Calculated properties

Compound; Space group; Case; experiment; Theory; Result
AgCu6In5; P3m1; at 2 GPa; -; r²SCAN; "lattice parameter along the a axis 3.053 angstrom; lattice parameter c 25.68 angstrom; theoretical density 8.519 g/cm^3; average distance from each atom to its closest neighbor 2.608 angstrom; minimum first-shell distance around Ag 2.657 angstrom; longest Ag bond length in the first coordination shell 3.053 angstrom"
rhombohedral VAl5; R-3c; (0001) plane strained biaxially by +1%; -; PBE; "lattice parameter along the a axis 4.994 angstrom; lattice parameter c 25.97 angstrom; theoretical density 3.301 g/cm^3; average distance from each atom to its closest neighbor 2.708 angstrom; minimum first-shell distance around Al 2.702 angstrom; longest Al bond length in the first coordination shell 3.057 angstrom"
orthorhombic W5Mo2; Fmmm; [010] axis strained uniaxially by +1.2%; -; r²SCAN; "lattice parameter along the a axis 3.152 angstrom; b-axis length 4.533 angstrom; lattice parameter c 31.19 angstrom; theoretical density 16.56 g/cm^3; average distance from each atom to its closest neighbor 2.727 angstrom; minimum first-shell distance around W 2.723 angstrom"
monoclinic ZrTi3Si3Ge; Pm; (001) plane strained biaxially by -0.75%; -; PBE; "lattice parameter along the a axis 5.091 angstrom; b-axis length 3.688 angstrom; lattice parameter c 6.763 angstrom; theoretical density 5.123 g/cm^3; average distance from each atom to its closest neighbor 2.533 angstrom; minimum first-shell distance around Ge 2.507 angstrom"
Tb3Mn2C6; P63/m; -; a = 8.105 Å (single crystal, single-crystal X-ray diffraction); PBE; "lattice parameter along the a axis 8.116 angstrom; lattice parameter c 4.994 angstrom"
orthorhombic ordered Hf0.5Ti0.5S2; Cmmm; (001) plane strained biaxially by +1.5%; -; PBE; "lattice parameter along the a axis 8.572 angstrom; b-axis length 8.647 angstrom; lattice parameter c 3.530 angstrom; theoretical density 4.500 g/cm^3; average distance from each atom to its closest neighbor 2.451 angstrom; minimum first-shell distance around Ti 2.406 angstrom"
W2MoS3Se3; -; nanosheet; -; PBEsol; "lattice parameter along the a axis 3.207 angstrom; b-axis length 16.63 angstrom; average distance from each atom to its closest neighbor 2.432 angstrom; z_max − z_min of the atomic positions 3.423 angstrom; minimum first-shell distance around W 2.384 angstrom; longest W bond length in the first coordination shell 2.532 angstrom"
ScAl3N4; P3m1; at 4 GPa; -; PBEsol; "lattice parameter along the a axis 3.178 angstrom; lattice parameter c 10.17 angstrom; theoretical density 3.396 g/cm^3; average distance from each atom to its closest neighbor 1.903 angstrom; minimum first-shell distance around Al 1.876 angstrom; longest Al bond length in the first coordination shell 1.916 angstrom"
Co5Pd2; C2/m; -; -; PBEsol; "lattice parameter along the a axis 8.424 angstrom; b-axis length 2.580 angstrom; lattice parameter c 7.571 angstrom; theoretical density 10.28 g/cm^3; average distance from each atom to its closest neighbor 2.448 angstrom; lattice parameter β (conventional cell) 94.51 degrees"
trigonal NaLiTi4O6; P-3m1; -; -; PBE; "lattice parameter along the a axis 3.034 angstrom; lattice parameter c 15.09 angstrom; theoretical density 4.382 g/cm^3; average distance from each atom to its closest neighbor 2.127 angstrom"
alpha-LaC2; -; [001] axis strained uniaxially by +0.8%; "unstrained LaC2 (CaC2 type, I4/mmm): density 5290 kg/m³; unstrained LaC2 (body-centred tetragonal, I4/mmm): a = 3.95, c = 6.585 Å"; PBEsol; "lattice parameter along the a axis 3.885 angstrom; lattice parameter c 6.581 angstrom; theoretical density 5.447 g/cm^3; average distance from each atom to its closest neighbor 1.745 angstrom; minimum first-shell distance around C 1.297 angstrom; longest C bond length in the first coordination shell 1.297 angstrom"
tetragonal LiLaZn4Ge4; P4mm; -; -; PBEsol; "lattice parameter along the a axis 4.229 angstrom; lattice parameter c 10.50 angstrom; theoretical density 6.169 g/cm^3; average distance from each atom to its closest neighbor 2.604 angstrom; minimum first-shell distance around Ge 2.380 angstrom; longest Ge bond length in the first coordination shell 2.601 angstrom"
orthorhombic BaVO2S; Pmm2; [010] axis strained uniaxially by +0.75%; -; PBEsol; "lattice parameter along the a axis 3.731 angstrom; b-axis length 4.526 angstrom; lattice parameter c 5.020 angstrom; theoretical density 4.942 g/cm^3; average distance from each atom to its closest neighbor 2.128 angstrom; minimum first-shell distance around S 2.352 angstrom"
rhombohedral Sn4P3; R-3m; -; a = 3.968 Å (Bi3Se4 type, XRD), density 5.87 g/cm³ (As3Sn4 type, X-ray diffraction); PBE; "lattice parameter along the a axis 4.012 angstrom; lattice parameter c 36.00 angstrom; theoretical density 5.635 g/cm^3; average distance from each atom to its closest neighbor 2.735 angstrom; minimum first-shell distance around Sn 2.688 angstrom; longest Sn bond length in the first coordination shell 2.973 angstrom"
Li4SiCO6; C2; -; -; PBE; "lattice parameter along the a axis 5.564 angstrom; b-axis length 9.392 angstrom; lattice parameter c 5.344 angstrom; theoretical density 2.132 g/cm^3; average distance from each atom to its closest neighbor 1.622 angstrom; lattice parameter β (conventional cell) 113.9 degrees"
trigonal ScInYN3; P-3m1; -; -; PBE; "lattice parameter along the a axis 3.347 angstrom; lattice parameter c 16.19 angstrom; theoretical density 6.146 g/cm^3; average distance from each atom to its closest neighbor 2.346 angstrom; minimum first-shell distance around In 2.362 angstrom; longest In bond length in the first coordination shell 2.363 angstrom"
orthorhombic Pb2GeSiO8; Cmm2; (010) plane strained biaxially by +1.5%; -; PBEsol; "lattice parameter along the a axis 6.631 angstrom; b-axis length 6.522 angstrom; lattice parameter c 6.338 angstrom; theoretical density 7.792 g/cm^3; average distance from each atom to its closest neighbor 1.905 angstrom; minimum first-shell distance around Ge 1.908 angstrom"
cubic ZrNbF6; Fm-3m; (111) plane strained biaxially by +0.5%; -; PBE; "lattice parameter along the a axis 8.362 angstrom; theoretical density 3.387 g/cm^3; average distance from each atom to its closest neighbor 2.085 angstrom; minimum first-shell distance around Zr 2.083 angstrom; longest Zr bond length in the first coordination shell 2.083 angstrom; out-of-plane strain ε⊥ for the (111) orientation -0.910 %"
rhombohedral GeSb2S2Te2; R3m; -; -; rev-vdW-DF2; "lattice parameter along the a axis 4.065 angstrom; lattice parameter c 38.53 angstrom; theoretical density 5.740 g/cm^3; average distance from each atom to its closest neighbor 2.819 angstrom; minimum first-shell distance around S 2.593 angstrom; longest S bond length in the first coordination shell 2.700 angstrom"
triclinic NaMnO2; P-1; -; NaMnO2 (β, Pmmn): density 4.2 g/cm³; PBEsol; "lattice parameter along the a axis 2.831 angstrom; b-axis length 3.177 angstrom; lattice parameter c 5.512 angstrom; theoretical density 4.270 g/cm^3; average distance from each atom to its closest neighbor 2.013 angstrom; minimum first-shell distance around Na 2.339 angstrom"
SnGeRhVTe6; -; sheet; -; PBE; "lattice parameter along the a axis 6.959 angstrom; average distance from each atom to its closest neighbor 2.670 angstrom; z_max − z_min of the atomic positions 3.403 angstrom"
orthorhombic W3MoGeSi7; Imm2; (001) plane strained biaxially by +2.4%; -; PBEsol; "lattice parameter along the a axis 4.660 angstrom; b-axis length 9.322 angstrom; lattice parameter c 7.804 angstrom; theoretical density 8.979 g/cm^3; average distance from each atom to its closest neighbor 2.576 angstrom; minimum first-shell distance around W 2.602 angstrom"
tetragonal ordered CdSe0.5Te0.5; P-4m2; (001) plane strained biaxially by -0.8%; -; PBEsol; "lattice parameter along the a axis 4.423 angstrom; lattice parameter c 6.339 angstrom; theoretical density 5.778 g/cm^3; average distance from each atom to its closest neighbor 2.690 angstrom; minimum first-shell distance around Se 2.659 angstrom; longest Se bond length in the first coordination shell 2.659 angstrom"
Pb2HfSnO6; P4/mmm; at 2.5 GPa; -; PBE; "lattice parameter along the a axis 4.134 angstrom; lattice parameter c 8.191 angstrom; theoretical density 9.578 g/cm^3; average distance from each atom to its closest neighbor 2.219 angstrom; minimum first-shell distance around O 2.025 angstrom; longest O bond length in the first coordination shell 2.071 angstrom"